Computed values

Experimentally, PbTe (Fm-3m) has a band gap of 0.29 eV (NaCl type, at L). Calculations on altaite (lead(II) telluride) with RPBE yield a calculated band gap of 0.91 eV. In experiments on unstrained SiO2 (quartz, P3121), the band gap is 9.0 eV (approximate). Calculations on alpha-quartz silicon dioxide (+1% axial strain in the [0001] direction) with GLLB-SC yield a calculated band gap of 9.78 eV. When SnSSe (alloy, P-3m1) is measured, the band gap is 1.59 eV (nanostructure, diffuse reflectance). Calculations on trigonal SnSSe (P3m1) (P3m1 chemical order, 10% hetero-pairs) with HSE06@PBE yield a calculated band gap of 1.24 eV. In the lab, unstrained BaTiO3 (Pm-3m) shows a band gap of 3.41 eV (thermal gap from high-temperature equilibrium conductivity (above 600 C), conductivity minimum vs PO2). With DFT (PBE), we obtain for cubic barium titanium oxide (+2% (111) biaxial strain, out-of-plane dimension fixed) a calculated band gap of 1.59 eV. With PBE0, we obtain for rhombohedral Mg<sub>2</sub>PBr (R3m) a calculated band gap of 1.86 eV. Calculations on tetragonal bismuth oxyselenide (I4/mmm) with HSE06 hybrid DFT yield a calculated band gap of 1.14 eV. Calculations on tetragonal KNiPS<sub>4</sub> (P4<sub>2</sub>/mnm) (+3% (001) biaxial strain) with DFT (PBEsol) yield a calculated band gap of 0.87 eV. Calculations on monoclinic Ti<sub>2</sub>FeSeS<sub>2</sub> (C2) with DFT (PBEsol) yield a calculated band gap of 0.00 eV. As measured, ZrO2 (P42/nmc) has a band gap of 5.8 eV (tetragonal). Calculations on t-zirconium oxide with DFT (PBE) yield a calculated band gap of 4.06 eV. Calculations on orthorhombic AlIn<sub>2</sub>N<sub>3</sub> (Cmcm) with HSE06@PBE yield a calculated band gap of 1.54 eV. Calculations on tetragonal ordered ZnS<sub>0.8</sub>Se<sub>0.2</sub> (I-4m2) with WC yield a calculated band gap of 1.71 eV. Calculations on TiVO4 (Pc) (-2.25% uniaxial strain along [010], other dimensions held) with DFT (PBEsol) yield a calculated band gap of 0.00 eV. Calculations on trigonal ordered SnS<sub>0.5</sub>Se<sub>1.5</sub> (P-3m1) (at 1.5 GPa) with PBE+D3(BJ) yield a calculated band gap of 0.35 eV. Calculations on orthorhombic AlB<sub>7</sub>N<sub>8</sub> (Imm2) with PBE+D3(BJ) yield a calculated band gap of 2.84 eV. With DFT (PBE), we obtain for orthorhombic ordered Sn<sub>0.25</sub>Si<sub>0.75</sub> (Pmma) (in the unit cell of GeSi<sub>3</sub>) a calculated band gap of 0.00 eV. With HSEsol, we obtain for tetragonal potassium manganese trifluoride (P4/mmm) a calculated band gap of 3.81 eV. Calculations on monoclinic Li<sub>2</sub>H<sub>2</sub>OS (Pm) with PBE0@PBE yield a calculated band gap of 5.37 eV. Experiment gives unstrained MgTe (phase not stated) a band gap of 3.5 eV (approximate). Calculations on NaCl-type magnesium telluride (+1.5% (001) biaxial strain) with GW (G₀W₀@PBE) yield a calculated band gap of 1.07 eV. In experiments on Mg0.5Zn0.5O (alloy), the band gap is 4.5 eV (film). With DFT (PBEsol), we obtain for tetragonal ordered Mg<sub>0.5</sub>Zn<sub>0.5</sub>O (P-4m2) (at 12 GPa) a calculated band gap of 2.14 eV. With r2SCAN meta-GGA, we obtain for TiTa2 (P-3m1) a calculated band gap of 0.00 eV. Experimentally, unstrained MoN (phase not stated) has a band gap of 0 eV (a metal, no gap). With vdW-DF-cx, we obtain for NiAs-type molybdenum mononitride (P6<sub>3</sub>/mmc) (+2% axial strain in the [11-20] direction) a calculated band gap of 0.00 eV. Calculations on orthorhombic ordered Mg<sub>0.5</sub>Cd<sub>0.5</sub>Se<sub>0.25</sub>Te<sub>0.75</sub> (Amm2) with revPBE yield a calculated band gap of 1.25 eV. Calculations on monoclinic PtNi<sub>3</sub>SiGe<sub>3</sub> (Pm) (-2.4% axial strain in the [001] direction) with DFT (PBEsol) yield a calculated band gap of 0.00 eV. As measured, HInO2 (Pmn21) has an optical gap of 3.7 eV (at an unstated temperature, by diffuse reflectance, on a powder). Calculations on orthorhombic HInO<sub>2</sub> (Pmn2<sub>1</sub>) (-3% axial strain in the [001] direction) with DFT (PBEsol) yield a calculated band gap of 1.98 eV.